Calculated properties

DFT-PBEsol predicts that scandium cobalt aluminum germanide (Sc2CoAl4Ge2) (space group I4/mmm) (under biaxial strain of -3.6% in the (100) plane) has a volume of 16 Å³ per atom.

DFT-r2SCAN gives HgZn5STe3Se2 (space group Pm) a volume of 26 Å³ per atom.

PET-OMat-S (machine-learned potential) predicts that Cs2Rb2NiPdSe4 (space group Pmm2) has an incompressibility of 26 GPa.

mTASK predicts that neodymium manganese rhenium germanide (Nd2MnReGe2) (space group P-4m2) (remark: doubtful) has a DOS near EF (about ±0.2 eV) of 0.740 states/eV per atom, a near-EF spin polarization of 41.89 % and a max. atomic spin moment ms of 3.891 μB.

r2SCAN+D3(BJ) gives Zr3S2Se2Te2 (space group P3m1) (P3m1 order with 16% unlike pairs) an a of 3.708 angstrom, a unit cell dimension c of 20.25 angstrom, a density ρ of 5.171 g/cm³ and a mean nearest-neighbour distance of 2.739 angstrom.

BEEF-vdW gives C12H12Cl4CuN2 (space group P-1) an E_f of -0.2 eV/atom.

DFT-PBEsol gives the Fe-Co compound FeCo8 (space group I4/mmm) an E_f of 0.0 eV/atom.

DFT-r2SCAN gives Th2NiSnN2As2 (space group P-4m2) an optical reflectivity at a wavelength of 589 nm of 41.07 %, an index of refraction at 589 nm of 4.136, an extinction coefficient k at 589 nm of 1.302, an index of refraction at 193 nm of 1.328 and an extinction coefficient k at 193 nm of 2.464.

SG4 gives hafnium scandium cobalt antimonide (Hf3Sc3CoSb2) (space group P-62m) a DOS near EF (about ±0.2 eV) of 1.275 states/eV per atom, a polycrystalline shear modulus in the Voigt-Reuss-Hill approximation of 51.16 GPa, a Young's modulus (Voigt–Reuss–Hill average) of 131.3 GPa, an elastic stiffness coefficient c11 of 175.1 GPa, an elastic stiffness coefficient c12 of 87.05 GPa and an elastic stiffness coefficient c13 of 70.90 GPa.

LAK predicts that the Ca-Hf-Pt compound CaHf2Pt3 (space group P4/mmm) has a DOS near EF (about ±0.2 eV) of 0.520 states/eV per atom.

N12 gives CdZn2BiSb (space group P-3m1) (-0.5% biaxial strain in the (0001) plane) a volume of 25 Å³ per atom.

DD-r2SCANH gives potassium aluminum telluride (KAlTe2) (space group I4/mcm) a calculated electronic band gap of 3.0 eV.

rVV10 predicts that C16H4Cl4N4 (space group P-1) (under biaxial strain of -0.5% in the (001) plane) (remark: doubtful) has a reciprocal of the direction-averaged inverse hole effective mass of 1.132 m0.

DFT-PBEsol predicts that KB2AsO6 (space group R-3) has an incompressibility of 72 GPa.

DFT-HSE06 predicts that neptunium iridium germanide (NpIr2Ge2) (space group I4/mmm) has a magnetic moment of 0.8 μ_B/atom.

DFT-r2SCAN gives HfSiO4 (space group Cmmm) (+1.2% biaxial strain in the (010) plane) a volume of 10 Å³ per atom. Experiment gives unstrained HfSiO4 (I41/amd) a volume of 10.73 Å³/atom (diffraction).

v2-sregTM predicts that the Ru-Fe-Co-Ga compound RuFeCoGa (space group P4_2/mmc) has a magnetic moment of 1.1 μ_B/atom.

DFT-PBEsol gives barium scandium oxide (Ba2Sc2O5) (space group P2_1/c) a photon energy at which the absorption coefficient reaches 10 μm⁻¹ of 4.922 eV, an optical reflectivity at a wavelength of 589 nm of 10.25 %, an index of refraction at 589 nm of 1.942, an extinction coefficient k at 589 nm of 0.000, an index of refraction at 193 nm of 2.195 and an extinction coefficient k at 193 nm of 1.206.

r2SCAN+rVV10+SOC gives CdPb4S3Se2 (space group I4/mmm) a calculated minimum vertical band gap of 0.660 eV.

DFT-PBEsol gives MgCN2 (space group P6_3/mmc) an effective mass of electrons of 0.74 m0.

DFT-r2SCAN gives RhPd3 (space group Cmmm) an incompressibility of 208 GPa.

PBEsol+D3(BJ) predicts that LuInOSe2 (space group P4/nmm) has an effective mass of electrons of 0.11 m0.

MEAM (force field) gives Pt (space group R-3m) (-1% biaxial strain in the (0001) plane) an E_strain of 3.507 meV/atom and a direction-averaged in-plane stress σip (positive for tension) of -3.811 GPa.

DFT-r2SCAN gives the Co-Pt-Ni-Al compound CoPtNi3Al5 (space group P4mm) (18% unlike-species pairs, P4mm ordering) an a of 2.856 angstrom, a unit cell dimension c of 14.90 angstrom, a density ρ of 7.716 g/cm³ and a mean nearest-neighbour distance of 2.490 angstrom.